Simulation summary

Crystal; Space group; System; Method; Remark; Result; experiment
Hf2NiAl; Pmm2; -; PET-OMat-S (machine-learned potential); without LO-TO splitting; top optical phonon 332 cm-1; -
ordered Ga₀.₅Al₁.₅NP; P3m1; +4.5% (0001) biaxial strain; WC; -; volume 16 Å³/atom; -
MgZnSe2; R-3m; -; r2SCAN meta-GGA; -; volume 20 Å³/atom; -
Cs₂PdF₃Cl; Amm2; -; DFT (PBEsol); -; elastic Debye temperature 159.0 K; -
CdSbAs; P3m1; -; PET-OMAD-S (machine-learned potential); -; volume 24 Å³/atom; -
chalcopyrite ZnSnP₂; I4̄2d; +3% uniaxial deformation along [110], cell otherwise fixed; GLLB-SC; -; theoretical smallest direct gap 1.311 eV; ZnSnP2 (chalcopyrite, I-42d): band gap 1.45 eV (300 K, direct, undoped)
ZrTi3F8; R3m; -; r2SCAN+rVV10; -; theoretical band gap 1.5 eV; -
Sc₃In₂GaN₆; P3m1; +1.12% shear deformation between [11̄00] and [0001]; r2SCAN meta-GGA; without LO-TO splitting; top optical phonon 682 cm-1; -
AgNi₅; Pmmm; -; HSEsol; doubtful: the cell isn't fully relaxed; net moment 0.7 μB/atom; -
CsAuSe3; C2/c; -; PET-OMAD-S (machine-learned potential); -; volume 30 Å³/atom; volume 31.67 Å³/atom (diffraction)
Na₂GeBr₂Cl₂; Cmmm; -; TM; doubtful: the cell and its end members may not have kept one structure; energy of mixing from Na2GeBr4 and Na2GeCl4 in the Cmmm structure -11.43 meV/atom; -
TiW₂NbC₂; Pm; -; r2SCAN meta-GGA; -; mean distance from the W site to its 3 nearest neighbours 2.111 Å; -